Within PBE+U, Co$_{2}$Ni$_{2}$Nb$_{2}$O$_{9}$ (P$\bar{3}$c1, no. 165) is found to have a largest spin moment on one atom of 2.690 μB.

TiV2NbO8 (Cmmm) (+2.4% biaxial strain in the (100) plane, other dimensions held) was studied in HSE06 hybrid DFT, where its largest spin moment on one atom equals 1.190 μB.

Gd$_{5}$Ir$_{2}$Zn$_{4}$ (Pbam, no. 55) was studied in PBE+U, where its largest spin moment on one atom equals 7.040 μB.

Within GGA-PBE, SrNi$_{2}$Si$_{4}$ (Fddd, no. 70) is found to have a largest spin moment on one atom of 0.000 μB.

MnZn$_{2}$Te$_{3}$ (Cm, no. 8) (-1.6% uniaxial deformation along [100]) was studied in GGA-PBE, where its largest spin moment on one atom equals 4.137 μB, its energy relative to the unstrained cell equals 1.196 meV/atom and its uniaxial stress, positive in tension equals -0.799 GPa.

HfVTi$_{2}$O$_{8}$ (Cmm2, no. 35) (-1% equibiaxial strain in (100)) was studied in LAK, where its largest spin moment on one atom equals 0.961 μB.

Within HSE06 hybrid DFT, Sr$_{2}$VSnS$_{6}$ (P$\bar{3}$m1, no. 164) is found to have a largest spin moment on one atom of 1.073 μB.

LiNiP$_{3}$O$_{9}$ (R3, no. 146) was studied in GGA-PBE, where its largest spin moment on one atom equals 1.619 μB.

Within GGA-PBE, La$_{3}$GdPt$_{4}$Bi$_{4}$ (P$\bar{4}$3m, no. 215) (+1.5% uniaxial deformation along [001]) is found to have a largest spin moment on one atom of 6.957 μB, an energy relative to the unstrained cell of 1.996 meV/atom and a uniaxial stress, positive in tension of 1.524 GPa.

Within HSE06 hybrid DFT, CuZnSn$_{2}$O$_{6}$ (R3, no. 146) is found to have a largest spin moment on one atom of 0.693 μB.

Within r2SCAN meta-GGA, KNaNiF4 (Fmm2) (+2% biaxial strain in the (110) plane, other dimensions held) is found to have a largest spin moment on one atom of 1.710 μB, an energy relative to the unstrained cell of 3.251 meV/atom and a mean in-plane stress, positive in tension of 2.322 GPa.

Within GGA-PBEsol, LiFePO4 (R-3) (+4.5% biaxial strain in the (0001) plane, other dimensions held) (remark: not the ground state) is found to have a largest spin moment on one atom of 3.426 μB. In experiments on unstrained LiFePO4 (olivine, Pnma), the ordered moment is 3.8 μB (for Fe, neutron diffraction).

Within r2SCAN meta-GGA, V$_{2}$PO$_{5}$ (C2/c, no. 15) is found to have a largest spin moment on one atom of 2.350 μB. Experiment gives it an ordered moment of 1.4 μB (single crystal, for V, 4 K, single-crystal neutron diffraction).

Cs$_{2}$MnTe$_{2}$ (Ibam, no. 72) was studied in r2SCAN meta-GGA, where its largest spin moment on one atom equals 4.391 μB.

Within GGA-PBE, BaCrO$_{2}$ (P4/mmm, no. 123) (-2% equibiaxial strain in (001)) is found to have a largest spin moment on one atom of 2.653 μB, an energy relative to the unstrained cell of 9.361 meV/atom and a mean in-plane stress, positive in tension of -4.181 GPa.

Within GGA-PBE, Hf$_{2}$Mn$_{3}$CuBi$_{3}$ (P6$_{3}$/mcm, no. 193) is found to have a largest spin moment on one atom of 3.480 μB.

EuBaHfTiO$_{6}$ (F$\bar{4}$3m, no. 216) (-1% equibiaxial strain in (001)) was studied in r2SCAN meta-GGA, where its largest spin moment on one atom equals 6.509 μB.

nickel bromide (P$\bar{3}$m1, no. 164) (1T-type starting structure, octahedral coordination) was studied in r2SCAN meta-GGA, where its largest spin moment on one atom equals 1.503 μB. Experimentally, NiBr2 (R-3m) has an ordered moment of 2 μB (for Ni).

Within GGA-PBE, Hf4Co7Ge6 (Im-3m) is found to have a largest spin moment on one atom of 0.000 μB.

Within GGA-PBE, EuOs$_{4}$Sb$_{12}$ (Im$\bar{3}$, no. 204) (+1% uniaxial deformation along [111]) is found to have a largest spin moment on one atom of 6.806 μB, an energy relative to the unstrained cell of 0.778 meV/atom and a uniaxial stress, positive in tension of 1.016 GPa.

BaMnP$_{2}$O$_{8}$ (P$\bar{3}$m1, no. 164) was studied in r2SCAN meta-GGA, where its largest spin moment on one atom equals 2.860 μB.

Within HSEsol, Na$_{2}$MgMn$_{3}$O$_{8}$ (R$\bar{3}$m, no. 166) is found to have a largest spin moment on one atom of 3.087 μB.

Within PBE+U, LiMnTiO$_{4}$ (C2/c, no. 15) is found to have a largest spin moment on one atom of 3.830 μB.

Within PBE+U, Sr$_{4}$VTaO$_{8}$ (Cmmm, no. 65) is found to have a largest spin moment on one atom of 1.820 μB.